Cs2ZnS2 (Ibam), +4.5% biaxial strain in the (001) plane by PBE+D3(BJ) => average volume per atom 33.9 Å^3/atom
MgZnO2 (P4/mmm), +3% biaxial strain in the (001) plane by PET-OMAD-S (machine-learned potential) => average volume per atom 9.9 Å^3/atom
TiTaSi4 (#22) by DFT-LDA => average volume per atom 13.8 Å^3/atom
Li2HfWO6 (#146), under uniaxial strain of +2.4% in the [0001] direction by SevenNet-0 (machine-learned potential) => average volume per atom 11.2 Å^3/atom
RuNiAgAl (F-43m) by DFT (PBE) => average volume per atom 14.1 Å^3/atom
Hf2ZrSe6 (#164), (0001) in-plane biaxial strain of -1% by PBE+D3(BJ) => average volume per atom 23.9 Å^3/atom
SnIn2GeO6 (#146) by SevenNet-l3i5 (machine-learned potential) => average volume per atom 13.3 Å^3/atom
Bi3TeSe2 (P-3m1), +1.5% biaxial strain in the (0001) plane by PET-OMat-S+D3(BJ) (machine-learned potential) => average volume per atom 31.0 Å^3/atom
TaNbCr4 (#216) by SevenNet-0 (machine-learned potential) => average volume per atom 14.0 Å^3/atom
BeSc2P2Te (#187) by PET-OMat-S (machine-learned potential) => average volume per atom 24.2 Å^3/atom
NbWO5 (#38), (001) in-plane biaxial strain of +2.4% by DFT (PBEsol) => average volume per atom 13.9 Å^3/atom
Ba2ZrTiO6 (#123), under 16 GPa pressure by r²SCAN+SOC => average volume per atom 12.7 Å^3/atom
Ge2Sb2Se2Te3 (#8), (100) in-plane biaxial strain of -1.5% by SevenNet-l3i5 (machine-learned potential) => average volume per atom 29.2 Å^3/atom
BaSrTi2O6 (Fm-3m), -4.5% biaxial strain in the (001) plane by PET-OMAD-S (machine-learned potential) => average volume per atom 11.5 Å^3/atom
NaAgO (#216) by SevenNet-0 (machine-learned potential) => average volume per atom 15.5 Å^3/atom; vs experiment: NaAgO (I-4m2): volume 17.37 Å³/atom (diffraction)
Sn (P63/mmc) by r2SCAN meta-GGA => average volume per atom 35.3 Å^3/atom; vs experiment: Sn (I41/amd): volume 27.05 Å³/atom (diffraction)
Hf5ZrN6 (#10), under uniaxial strain of +0.5% in the [010] direction by r2SCAN meta-GGA => average volume per atom 11.6 Å^3/atom
ZrSiO4 (#216) by PBEsol+U => average volume per atom 23.3 Å^3/atom; vs experiment: ZrSiO4 (I41/amd): volume 10.94 Å³/atom (diffraction)
KLiTi4O8 (#216) by DFT (PBE) => average volume per atom 12.1 Å^3/atom
CdIn2GeO6 (#187) by DFT (PBEsol) => average volume per atom 13.0 Å^3/atom
Pb2SnGe (#115) by WC => average volume per atom 34.6 Å^3/atom
WSeTe (#164), P-3m1 ordered phase, 0% dissimilar pairs by rev-vdW-DF2 => average volume per atom 22.9 Å^3/atom
Tb2Ni3B6 (#65) by DFT (PBE) => average volume per atom 10.6 Å^3/atom
Th3B2C3 (#10), under uniaxial strain of -2% in the [001] direction by DFT (PBEsol) => average volume per atom 15.2 Å^3/atom
ScYAl2O6 (R32) by DFT (PBEsol) => average volume per atom 9.7 Å^3/atom
Bi (#12) by DFT-LDA => average volume per atom 31.8 Å^3/atom; vs experiment: Bi (R-3m): volume 35.07 Å³/atom (78 K, diffraction)
In3GaAlN5 (R3m) by DFT (PBEsol) => average volume per atom 13.6 Å^3/atom
scrutinyite-type SnO2 by r²SCAN+D3(BJ) => average volume per atom 11.8 Å^3/atom; vs experiment: SnO2 (P42/mnm): volume 11.91 Å³/atom (diffraction)
cubic Ag2O (Pn-3m) by DFT (PBEsol) => average volume per atom 17.3 Å^3/atom; vs experiment: volume 17.98 Å³/atom (diffraction)
Cs2MnNiI6 (#164) by PET-OMat-S (machine-learned potential) => average volume per atom 41.0 Å^3/atom
Li2HfO3 (C2/m) by DFT (PBEsol) => average volume per atom 10.0 Å^3/atom
Th5Sb3 (#193) by r2SCAN meta-GGA => average volume per atom 30.8 Å^3/atom